Formula	Space group	System	experiment	Theory	Result
Ta2Mo7S2	I4/mmm	-	-	r2SCAN+rVV10	magnetization M 0.0 Bohr magnetons per atom
Fe4GeBAs	P4/mbm	-	-	r2SCAN	rigidity modulus 67 GPa; Young's modulus E 168 GPa
CsGd2Ru6Si4As2	I4/mmm	-	-	r2SCAN	ΔEf -0.8 eV/atom
Rb6K2Na3InAl4F24	Cm	-	-	r2SCAN	density 3.80 g/cm3; energy relative to competing phases 22 meV per atom; E_coh 4.56 eV/atom
Na3B3Te2O12	Ia-3d	-	-	r2SCAN	magnetization M 0.0 Bohr magnetons per atom
HfTi2PbC2	P63/mmc	-	-	r2SCAN	ΔEf -0.8 eV/atom
CdSb2O6 (0001)	P-31m	-	-	r2SCAN	ionization energy 7.3 eV
SrLaCo2N2	P42/nnm	-	-	r2SCAN	magnetization M 0.0 Bohr magnetons per atom
Ta2Sb3S4	P-1	-	-	r2SCAN+D4	maximum local moment m_max 0.24 Bohr magnetons; μ_0M_s 0.00 T; magnitude of the spin polarization at the Fermi level 0.00 %; FM stabilisation energy against the most favourable competing order -4 meV per magnetic atom
TlCl	Cmcm	-	-	r2SCAN+rVV10	magnetization M 0.0 Bohr magnetons per atom
Mn15IrO48Cl16	Pm	-	-	HSE06+D3	atomic volume 18 Å^3/atom
CsNb14P7S14	P-6	-	-	r2SCAN+rVV10	ΔEf -1.2 eV/atom
CaGa2Si2 (01-11)	P-3m1	-	-	r2SCAN	vacuum work function 3.6 eV
Al2(B3O7)(OH)	Pnma	-	-	r2SCAN	magnetization M 0.0 Bohr magnetons per atom
LiIn5Se4S4	F-43m	-	-	r2SCAN+rVV10	rigidity modulus 19 GPa; Young's modulus E 51 GPa
Sn2TeSe	R3m	(10-17) surface	-	r2SCAN+rVV10	surface energy per unit area 0.4 J m-2
TmIr	Pm-3m	-	-	r2SCAN	majority-minus-minority spin polarisation of the current 0.00 %; smallest principal value of the plasma frequency tensor 3.98 eV; maximum plasma frequency over all directions 3.98 eV; product of bulk resistivity and electron mean free path 25.0 10⁻¹⁶ Ω m²; ρ × λ (best axis) 25.0 10⁻¹⁶ Ω m²; (ρλ)_max (worst axis) 25.0 10⁻¹⁶ Ω m²
GaGePN4	R3	-	-	HSE06	calculated VBM–CBM gap 4.8 eV
HfO2	Pbcn	-	HfO2 (monoclinic, P21/c): smallest direct gap 5.61 eV (powder, 300 K, diffuse reflectance); HfO2 (phase not stated): density 10.2 g/cm³	HSE06	calculated minimum direct energy gap 6.45 eV; density 9.49 g/cm3; energy relative to competing phases 22 meV per atom
Zn3SnPN5	P21	-	-	r2SCAN+rVV10	magnetization M 0.0 Bohr magnetons per atom
NaY7C4	P-6m2	-	-	r2SCAN	density 4.06 g/cm3; E_coh 5.37 eV/atom; D(EF) 0.305 per eV per atom
La2WO6 (131)	Ccce	-	-	r2SCAN	surface energy per unit area 0.6 J m-2
NbSi (010)	Cmcm	slab: large	-	learned potential, on a structure that it relaxed and DFT didn't	hydrogen adsorption energy predicted by a machine-learning interatomic potential on a structure optimised by the potential rather than by DFT 0.02 eV
Cu2Si3O7	Cmc21	-	-	r2SCAN+U+rVV10	atomic volume 15 Å^3/atom